Simulation summary

compound, symmetry, case, method, remark, result, measured
cubic Na₂CdPb, F4̄3m, -, DFT (PBE), -, electronic density of states near the Fermi level (within about 0.2 eV) 0.187 states/eV per atom, -
monoclinic AsSb₃SeTe₅, Cm, -, PBE+D3(BJ), -, ΔH_f -0.07 eV per atom, -
KLuS2, R-3m, -3% biaxial strain in the (10-10) plane, PBEsol+D3(BJ), -, average volume per atom 22.0 A^3/atom, "unstrained KLuS2 (R-3m): volume 24.61 Å³/atom (301 K, diffraction)"
hexagonal La₂GeMoN₄, P6̄m2, -, DFT (PBE), -, ΔH_f -0.33 eV per atom, -
monoclinic ZrPt₂NiSi₄, Pm, -1.2% uniaxial strain parallel to [001], DFT (PBE), -, average volume per atom 15.7 A^3/atom, -
cubic hafnium(IV) selenide (HfSe₂), Pa3̄, -, DFT-LDA, -, average volume per atom 22.6 A^3/atom, -
tetragonal CsGeBrI₂, P4/mmm, -, DFT (PBEsol), -, ΔH_f -1.11 eV per atom, -
monoclinic CaZn₂N₂, P2/m, -, r2SCAN meta-GGA, "doubtful: the average over energy may be far from the value at the Fermi level itself, and can even change the other way", electronic density of states near the Fermi level (within about 0.2 eV) 0.098 states/eV per atom, -
TaW₂S₅Se, -, atomically thin sheet, r2SCAN meta-GGA, doubtful, E_vac − E_F 5.88 eV, -
ThGeO4, I41/amd, -3% uniaxial strain along [100], r2SCAN+rVV10, -, E_strain 11.23 meV atom⁻¹; stress along the uniaxial loading direction (positive for tension) -8.555 GPa, -
Co3ZnF8, P2/m, +3% uniaxial strain along [010], PET-OMat-S (machine-learned potential), -, average volume per atom 12.2 A^3/atom, -
Hf3NbO8, P4/mmm, -, MACE-MPA-0 (machine-learned potential), -, Hill shear modulus 102.0 GPa; Young's modulus (Voigt–Reuss–Hill average) 271.1 GPa; C11 404.5 GPa; C12 291.6 GPa; C13 107.3 GPa; C33 563.5 GPa, -
monoclinic AgSbCl₄, C2/m, -, PET-OMAD-S+D3(BJ) (machine-learned potential), -, average volume per atom 24.7 A^3/atom, -
trigonal K₃Sb₂Cl₉, P321, -, DFT-LDA, -, theoretical lowest direct band-gap energy E_dir 2.295 eV, -
orthorhombic CoCu, Cmmm, -, DFT-LDA, -, net magnetic moment μ 0.82 Bohr magnetons per atom, -
monoclinic LaCu₂InO₄, C2/m, -1% isotropic strain within the (001) plane, DFT (PBE), without LO-TO splitting, maximum zone-center phonon frequency (no LO-TO splitting) 635 cm⁻¹, -
Si6GeC5, P31m, -, DFT (PBE), -, theoretical lowest direct band-gap energy E_dir 1.580 eV, -
hexagonal zinc germanium dinitride (ZnGeN₂), P6̄m2, same cell size and shape as ZnSiN₂, DFT (PBEsol), -, electronic density of states near the Fermi level (within about 0.2 eV) 0.148 states/eV per atom, -
monoclinic ordered Zn₀.₅Hg₀.₅Se₀.₂₅Te₀.₇₅, Pm, -, SevenNet-0 (machine-learned potential), -, Hill shear modulus 11.67 GPa; Young's modulus (Voigt–Reuss–Hill average) 31.94 GPa, -
Li3Bi, P63/mmc, "+2.4% uniaxial strain along [11-20], other dimensions held", PET-OMat-S (machine-learned potential), -, E_strain 2.276 meV atom⁻¹; stress along the uniaxial loading direction (positive for tension) 1.391 GPa, -
monoclinic HfZr₂Se₆, C2/m, -, SevenNet-l3i5+D3(BJ) (machine-learned potential), -, bulk modulus K 38 GPa, -
triclinic BiSbAs₂O₁₀, P1̄, +2% isotropic strain within the (100) plane, LAK, -, hole conductivity effective mass (directional harmonic mean) 2.768 m0, -
MnP-type palladium monosilicide, -, +4.5% isotropic strain within the (010) plane, DFT (PBE), -, electronic density of states near the Fermi level (within about 0.2 eV) 0.301 states/eV per atom, -
monoclinic Au₃PdSb, P2/m, -, PET-OMat-S (machine-learned potential), -, ΔH_f -0.06 eV per atom, -